With r2SCAN+SOC, we obtain for TaVN2 (Pmm2) a density of states within about 0.2 eV of the Fermi energy of 0.066 states/eV per atom.

With DFT-PBE, we obtain for GaN ((0001) plane strained biaxially by -0.75%) a mean atomic volume of 12 Å3/atom. Experimentally, unstrained GaN (P63mc) has a volume of 11.52 Å³/atom (diffraction).

With PET-OMAD-S (machine-learned potential), we obtain for YAgSb2 (#129) a c44 of 38.93 GPa, a Poisson's ratio (Hill) of 0.288, a longitudinal sound velocity vl (polycrystalline) of 3.877 km s⁻¹, a S-wave velocity of the polycrystalline material of 2.115 km s⁻¹ and a Debye temperature (elastic) of 245.4 K.

Calculations on Pt2Al3 (#164) (at 10 GPa) with DFT-r2SCAN yield a computed energy band gap of 0.0 eV.

With BLYP, we obtain for TaRuCN (#156) (remark: doubtful: this method may have relaxed the cell to another structure than the given one) a mean atomic volume of 13 Å3/atom.

Calculations on B2 HfRu (keeping the LuRu lattice) with optB88-vdW yield a density of states within about 0.2 eV of the Fermi energy of 0.250 states/eV per atom and a Fermi velocity averaged over the Fermi surface of 4.885 10⁵ m/s.

Calculations on CdTe with PET-OMat-S (machine-learned potential) yield a mean atomic volume of 36 Å3/atom. In experiments on CdTe (F-43m), the volume is 34.01 Å³/atom (diffraction).

With DFT-r2SCAN, we obtain for shandite-type Ni3Sn2S2 (at 7.5 GPa) a density of states within about 0.2 eV of the Fermi energy of 0.406 states/eV per atom.